First-principles data

We ran HSE06 on Rb2SrSn2Se4 (C2/m) (on the lattice of Rb2SrSn2S4) and found that its calculated band gap is 1.10 eV.
When BaMg2Si2O7 (C2/c) (+1% strain applied along the [100] axis) is calculated with GW (G0W0 from r²SCAN), the calculated band gap is 7.25 eV.
We ran mBJ on CsK2MnO4 (I-42m) and found that its largest spin moment on one atom is 1.392 μB.
We ran EAM (force field) on Mo4Al (I4/m) and found that its elastic constant C44 is 80.90 GPa, its Poisson's ratio (Hill average) is 0.293, its longitudinal speed of sound in a polycrystal is 5.883 km/s, its transverse speed of sound in a polycrystal is 3.184 km/s and its elastic Debye temperature is 419.9 K.
When TiPt2Se3Te3 (P31m) (-1.2% (0001) biaxial strain) is calculated with LDA, the calculated band gap is 0.20 eV.
When Mo3S4Te2 (P3m1) is calculated with r²SCAN+D3(BJ), the lattice constant a is 3.279 Å, the lattice constant c is 20.02 Å, the density is 5.982 g/cm³ and the mean distance to the nearest neighbour is 2.513 Å.
When KNiRhCl6 (P-31m) is calculated with vdW-DF-cx, the largest spin moment on one atom is 1.263 μB.
When CH2N4 (P1) is calculated with RPA@r²SCAN (remark: doubtful: it includes the strain energy of another functional's geometry), the energy of formation is 0.32 eV/atom. In the lab, it shows a formation enthalpy of 236 kJ/mol (quoted from the NIST WebBook).
When Cs3K2AuAs2 (R-3m) is calculated with PET-OMat-S (machine-learned potential) (remark: without LO-TO splitting), the top optical phonon is 172 cm-1.
When Sc2PBi (P63/mmc) is calculated with PET-OMat-S (machine-learned potential), the volume is 22.5 Å³/atom.
When MoGe2 (P6222) is calculated with r2SCAN, the volume is 15.0 Å³/atom. Measurements on MoGe2 (Pnma) find a volume of 15.65 Å³/atom (diffraction).
When Co2BC3 (Fmmm) is calculated with PBEsol (remark: without LO-TO splitting), the top optical phonon is 1417 cm-1.
When Sc2In3YP6 (P3m1) is calculated with r2SCAN, the volume is 20.6 Å³/atom.
We ran AM05 on PtPdSi2 (P21/m) (+1.2% (010) biaxial strain) and found that its density of states within about 0.2 eV of the Fermi level is 0.258 states/eV per atom.
We ran SevenNet-l3i5 (machine-learned potential) on Sc5RhPd4 (P4/mmm) and found that its energy of formation is -0.94 eV/atom.
When HfFePd6 (P4/mmm) (-2.4% biaxial strain in the (001) plane) is calculated with LDA, the energy relative to the unstrained cell is 15.11 meV/atom and the mean in-plane stress, positive in tension is -7.431 GPa.
We ran HSE06 on Ca2Cu3Ga (R-3m) (remark: without LO-TO splitting) and found that its top optical phonon is 212 cm-1.
We ran LDA on InAl5NAs5 (Pmm2) (remark: doubtful: it includes the strain energy of another functional's geometry) and found that its energy of formation is -0.40 eV/atom.
We ran HSE06 on cubic bismuth stannate (+1% strain applied along the [110] axis) and found that its calculated smallest direct gap is 4.185 eV and its median energy of the optical transitions is 7.382 eV.
When ordered In0.5Al0.5P0.25As0.75 (Cmm2) (biaxially strained by +3% in the (001) plane, cell otherwise fixed) is calculated with r2SCAN, the calculated band gap is 1.05 eV.
When Gd2NBi (P4/nmm) is calculated with r2SCAN, the net moment is 3.50 μB/atom.
When TaNbVWTe8 (Cm) is calculated with rVV10, the volume is 27.3 Å³/atom.
We ran PBEsol on ordered Mg0.5Cd0.5InCl3 (R3) and found that its mean electron mass is 0.55 m_e.
When C52H46O4 (P-1) (under 4 GPa pressure) is calculated with r²SCAN+D3(BJ) (remark: doubtful: the cell isn't fully relaxed), the volume is 7.6 Å³/atom. In the lab, C52H46O4 (P-1) at ambient pressure shows a volume of 9.51 Å³/atom (100 K, diffraction).